Computed values

HSbS2 (P-1) by HSE06+D3(BJ) → theoretical widest gap near the Fermi level 1.948 eV, theoretical gap between filled and empty levels 1.948 eV
barium aluminum niobate (Ba2AlNbO6) (Fm-3m), tin incorporated on the niobium sublattice, 1 in 4 by r²SCAN+D3(BJ)-ATM (remark: doubtful) → net spin moment of the cell 0.000 μB, largest spin moment on one atom 0.000 μB
hcp elemental ruthenium (P6_3/mmc), substitutional arsenic atom, 1 in 36 by HSE06 hybrid DFT → substitution energy 0.49 eV
MnVSb2O8 (Cmmm) by SOGGA → density of states within about 0.4 eV of the Fermi level 0.375 states/eV per atom, spin polarisation near the Fermi level 85.76 %, largest spin moment on one atom 3.943 μB
YSc2Zn (P4mm), neutral scandium vacancy (13-fold site), 32-atom cell by r2SCAN meta-GGA → mean outward shift of the defect site's first shell of neighbours 0.035 Å, largest shift of a host atom 0.063 Å
Ti2AlC MAX phase (P63/mmc) by MS-PBEl → density of states within about 0.4 eV of the Fermi level 0.372 states/eV per atom
BaVAsO6(11-20) surface (P312), 10.0 Å film by HISS → electron affinity 4.48 eV
Mg2Pd3Sn2(11-20) surface (R3m), 11.2 Å film by DFT (PBEsol) (remark: doubtful) → density of states within about 0.2 eV of the Fermi level 0.462 states/eV per atom
Sr3La4O9 (R3), neutral O vacancy (site 2 of 3), 32-atom cell, from the pure elements by DFT (PBEsol) → formation energy 5.82 eV
CsK2Au2(100) surface (Cmc2_1), 5.1 Å film by PET-MAD-S 1.6 (machine-learned potential) → surface energy 0.18 J/m²
1T-TiS2 (P-3m1) by B1WC → theoretical widest gap near the Fermi level 0.622 eV, theoretical gap between filled and empty levels 0.622 eV; vs experiment: band gap = 0.3 eV (CdI2 type, single crystal)
Mg5Bi (P-62m) by r2SCAN meta-GGA → lattice constant a 5.565 Å, lattice constant c 5.330 Å, density 3.840 g/cm³, mean distance to the nearest neighbour 3.198 Å, shortest distance between two atoms 3.183 Å
scandium(III) iodide (ScI3) (R-3), 2D form, 1 layer by HSE06+D3 → mean distance to the nearest neighbour 2.885 Å, height between the outermost atoms 3.350 Å, lattice constant a 7.264 Å
nickel cyanamide (NiCN2) (Cmcm), phosphorus incorporated on the nitrogen sublattice, 1 in 16 by vdW-DF2 (remark: doubtful) → net spin moment of the cell 0.045 μB
In3GaP3Sb (Amm2), neutral interstitial gallium, 32-atom cell, from the pure elements by MACE-MPA-0 (machine-learned potential) → formation energy 1.85 eV
nickel orthovanadate (Ni3V2O8) (Cmce) by r2SCAN meta-GGA → largest spin moment on one atom 1.640 μB; vs experiment: ordered moment = 2.4 μB (single crystal, for Ni, 0.1 K, single-crystal neutron diffraction)